When SnIn [P4/mmm] is calculated with DFT-PBEsol, the mean atomic volume is 26 Å³/atom.
When InGaN2 [R3m] (+1% biaxial strain in the (0001) plane) is calculated with DFT-PBEsol, the mean atomic volume is 14 Å³/atom.
When HgPb₂MgTe₄ [P2/m] is calculated with DFT-r2SCAN, the mean atomic volume is 31 Å³/atom.
We ran AM05 on Zr₃GeO₈ [I-42m] and found that its mean atomic volume is 11 Å³/atom. Experimentally, it has a volume of 10.91 Å³/atom (diffraction).
When Pt₂Pd₄Ge₃ [Amm2] is calculated with DFT-HSE06, the mean atomic volume is 15 Å³/atom.
We ran DFT-PBEsol on In₂Ge₂ScGaTe₆ [C2] and found that its mean atomic volume is 27 Å³/atom.
When CdRh₃ [P6₃/mmc] is calculated with DFT-PBEsol, the mean atomic volume is 15 Å³/atom.
We ran DFT-r2SCAN on Zn₃Rh₆NbHf₂ [Immm] (ε_[010] = -2.25%, uniaxial) and found that its mean atomic volume is 15 Å³/atom.
We ran DFT-HSE06 on InHgBa₂ [Fm-3m] and found that its mean atomic volume is 38 Å³/atom.
We ran r2SCAN+D3(BJ) on AlSeI [C2/m] and found that its mean atomic volume is 32 Å³/atom.
When K2Zn2STe2 [C2/m] is calculated with PET-OMAD-S (machine-learned potential), the mean atomic volume is 29 Å³/atom.
We ran DFT-HSE06 on Al₄YSr [I-4m2] and found that its mean atomic volume is 25 Å³/atom.